CuSr2O2Br [R-3m, No. 166] | r2SCAN+rVV10 | volume 22 Å3/atom [measured: volume = 22.21 Å³/atom (diffraction)]